Crystal; Symmetry; System; Theory; Enthalpy of formation [eV atom⁻¹]; lab value
monoclinic Mo3 O12 Pm2; C2/c; -; HSE06; -2.53; -
hexagonal Al1 C3 Ti2 W2; P63/mmc; -; r2SCAN; -0.58; -
orthorhombic Ga1 In5 Pt3 Rb1; Pmmn; -; r2SCAN+rVV10; -0.47; -
MgZnGaBr7; Cc; -; HSE06; -1.17; -
white P; P-1; -; r2SCAN+rVV10; 0.17; P (phase not stated): formation enthalpy = -0.182 eV/atom (relative to solid P4)
KNaNi2Rh2AlSi3; P4/nmm; -; r2SCAN+rVV10; -0.47; -
rhombohedral KNbO3; -; -; HSE06; -2.60; KNbO3 (orthorhombic perovskite, Amm2): formation enthalpy = -1336 kJ/mol (powder, 298 K, oxide melt solution calorimetry with thermochemical cycle)
monoclinic Cr3 Hf1 In2 Se16 Ti2 Tl4; C2; -; r2SCAN; -0.89; -
orthorhombic As1 Cu1 Mn1 O4; Cmcm; -; r2SCAN+U; -1.45; -
orthorhombic Re1 Rh1; Pnma; treated as non-magnetic; r2SCAN; -0.18; -
Y2ThNi2; C2/m; -; r2SCAN; -0.31; -
tetragonal Mn3 Si1; I-4; -; r2SCAN; -0.20; Mn3 Si1 (Fm-3m): formation enthalpy = -25.6 kcal/mol (298 K)